First-principles data

PbFI, 2D form, uniaxial strain ε_yy = +2%, y in-plane and ⊥ shortest lattice vector | DFT-PBEsol | average nearest-neighbor distance ⟨d_NN⟩: 2.796 Å | geometric thickness (center to center of the outermost atoms): 6.059 Å | d_min(F–first shell): 2.523 Å | maximum first-shell bond length around fluorine: 2.556 Å | lateral strain ε_lat (in-plane): -0.466 %
C14H20MnN2S10 (P-1, no. 2) | rVV10 | net spin moment: 0.11 μB/atom
Ba2V2O5 (P4/mmm, no. 123) | DFT-HSE06 | density of states N(E) averaged over approximately E_F ± 0.2 eV: 0.345 states/eV per atom
WMoTe4 (Amm2, no. 38) | DD-RSH-CAM | calculated VBM–CBM gap: 1.34 eV
half-Heusler TiPtSn (F-43m, no. 216) | DFT-HSE06 | calculated smallest valence-to-conduction band gap at the same k-point: 2.211 eV
Ta3CoNi2Si3 (P3m1) | SevenNet-0 (machine-learned potential) (remark: without LO-TO splitting) | maximum zone-center phonon frequency (no LO-TO splitting): 338 cm⁻¹
AuInO2 (R-3m) | DFT-r2SCAN | cell volume per atom: 14.8 Å³/atom
Nb2Ir3Ru3 (P-3m1, no. 164) | MACE-MPA-0 (machine-learned potential) | cell volume per atom: 15.0 Å³/atom
MoCo3 (P4/mmm) | DFT-PBEsol | E_form: 0.06 eV atom⁻¹; vs measured: MoCo3 (P63/mmc): formation enthalpy = -21.2 kJ/mol (298 K, solid-electrolyte emf data)
IrMn7 (Fm-3m, no. 225) | OFR2 (remark: doubtful) | net spin moment: 0.55 μB/atom
Cs2NiBrCl5 (I4mm, no. 107) | DFT-r2SCAN (remark: doubtful) | directionally averaged hole effective mass (harmonic mean): 1.657 m0
Sb2CuTe4 (P3m1, no. 156) | r2SCAN+rVV10 | cell volume per atom: 30.1 Å³/atom
Ag5SbO4S (P4/nmm, no. 129) | SevenNet-l3i5 (machine-learned potential) (remark: without LO-TO splitting) | maximum zone-center phonon frequency (no LO-TO splitting): 651 cm⁻¹
Ta2W3Ti2 (R-3m, no. 166) | r2SCAN+SOC | density of states N(E) averaged over approximately E_F ± 0.2 eV: 1.129 states/eV per atom
BaPbHgO2Cl2 (Cm, no. 8) | DFT-r2SCAN | volumetric mass density: 6.508 g/cm³ | average nearest-neighbor distance ⟨d_NN⟩: 2.472 Å | a-axis lattice constant: 11.82 Å | cell length b: 4.075 Å | c-axis lattice parameter: 8.026 Å | conventional unit cell angle β: 121.2 °
Pd4AgAu2 (C2, no. 5), C2 ordering | DFT-PBEsol | calculated VBM–CBM gap: 0.00 eV
Fe3Co2 (P-3m1, no. 164), biaxial ε_∥ = -3%, (0001) plane | BEEF-vdW | density of states N(E) averaged over approximately E_F ± 0.2 eV: 0.616 states/eV per atom | spin polarisation of the electronic states near the Fermi level: -56.97 % | maximum atom-resolved spin moment: 2.719 μ_B
CdAl7 (Fm-3m, no. 225) | GAM | cell volume per atom: 16.3 Å³/atom
Ba3N (Cmme) | MACE-MPA-0 (machine-learned potential) (remark: doubtful: it relaxed to a cell whose proportions differ from the given one's by over 8%) | E_form: -0.23 eV atom⁻¹
LaBiIn2O6 (Pmn21, no. 31), biaxial ε_∥ = +0.5%, (010) plane | DFT-HSE06 | calculated VBM–CBM gap: 4.07 eV
vacancy-ordered double perovskite Cs2PtCl6, +1.6% uniaxial strain parallel to [110] | DSH | calculated smallest valence-to-conduction band gap at the same k-point: 5.153 eV; vs measured: unstrained Cs2PtCl6 (Fm-3m): optical gap = 2.16 eV (powder)
In5GaSe6 (Cm, no. 8), biaxial ε_∥ = +1%, (001) plane | optPBE-vdW | calculated smallest valence-to-conduction band gap at the same k-point: 0.265 eV
Cd2Sn2SiO8 (C2/m, no. 12) | DFT-r2SCAN | a-axis lattice constant: 12.68 Å | cell length b: 3.112 Å | c-axis lattice parameter: 10.10 Å | volumetric mass density: 6.125 g/cm³ | average nearest-neighbor distance ⟨d_NN⟩: 1.951 Å | conventional unit cell angle β: 122.7 °
SrPdCuZn (R3m, no. 160) | DFT-PBEsol | E_form: -0.36 eV atom⁻¹
ZrAl3-type MnPd3, biaxial ε_∥ = +2%, (100) plane | DFT-PBEsol | net spin moment: 1.14 μB/atom
SnMg2F6 (P-62m, no. 189), +0.5% uniaxial strain parallel to [0001] | PET-OMat-S (machine-learned potential) | cell volume per atom: 14.2 Å³/atom
Pd3Pt3Ge8 (Pm, no. 6), Pm ordering, 75% unlike pairs | DFT-r2SCAN | volumetric mass density: 10.04 g/cm³ | average nearest-neighbor distance ⟨d_NN⟩: 2.551 Å | a-axis lattice constant: 6.886 Å | cell length b: 3.978 Å | c-axis lattice parameter: 9.261 Å | conventional unit cell angle β: 104.5 °
Mg3RuPd2InGa2 (Amm2, no. 38) | DFT-r2SCAN | Debye temperature Θ_D from the average sound velocity: 306.1 K
VOF (P41212, no. 92) | DFT-HSE06 | calculated VBM–CBM gap: 2.47 eV
LaNi4Si (Cmmm, no. 65) | DFT-PBEsol | E_form: -0.56 eV atom⁻¹
hexagonal SrNiO3, at 9 GPa | DFT-PBEsol | directionally averaged hole effective mass (harmonic mean): 3.081 m0 | median energy of optical excitations: 3.037 eV
GaScB2N4 (I-4m2, no. 119) | DFT-r2SCAN | effective mass of electrons: 0.34 m0